## Ca4N2Se (space group Cmcm, orthorhombic)
hybrid DFT (HSE06) results
calculated minimum direct band gap: 1.918 eV

## Li5PS (space group P4/mmm, tetragonal), +1.6% uniaxial strain along [001], other dimensions held
hybrid DFT (HSE06) results
calculated minimum direct band gap: 2.894 eV

## RbKS (space group F-43m, cubic)
hybrid DFT (HSE06) results
calculated minimum direct band gap: 3.384 eV

## NaAsSe2 (space group R3m)
TASK results
calculated minimum direct band gap: 1.930 eV
experimental value: NaAsSe2 (Pc): band gap 1.75 eV (powder, optical absorption edge)

## TiAuIn (space group F-43m, cubic), +3% biaxial strain in the (001) plane, other dimensions held
r2SCAN0 results
calculated minimum direct band gap: 1.744 eV

## lead metatantalate (space group P4/mmm, tetragonal), +1.5% uniaxial strain along [001]
DFT (r2SCAN) results
calculated minimum direct band gap: 3.011 eV

## palmierite-type Ba3Nb2O8
hybrid DFT (HSE06) results
calculated minimum direct band gap: 6.232 eV

## K2Mg2Si2O7 (space group P-31m, trigonal)
evGW@r2SCAN results
calculated minimum direct band gap: 9.083 eV